DFT results

Pb2MgS2Se [Imm2, #44], +1.5% biaxial strain in the (100) plane, other dimensions held by GLLB-SC => mean electron effective mass 0.28 electron masses
SrO, atomically thin sheet by DFT-r2SCAN => ionization potential 3.40 eV
Bi2InN3 [P-3m1] by DFT-PBEsol => lowest optical phonon at the zone centre (negative if imaginary) -107.1 cm⁻¹
Zn3InAlO6 [R3m] by mBJ => theoretical smallest direct gap 1.551 eV
Re2SSe3 [P3m1] by DFT-r2SCAN => theoretical band gap 0.00 eV
fcc Co, spins alternating (111) planes by DFT-r2SCAN => volume 11.1 Å³ per atom [expt.: Co (Fm-3m): volume = 11.13 Å³/atom (diffraction)]
Al3CuAg [P3m1, #156] by SCAN => density of states within about 0.2 eV of the Fermi level 0.258 states/eV per atom
ZrTiO4 [R-3m, #166] by DFT (LDA) => hole mass (harmonic mean over directions) 0.727 m_e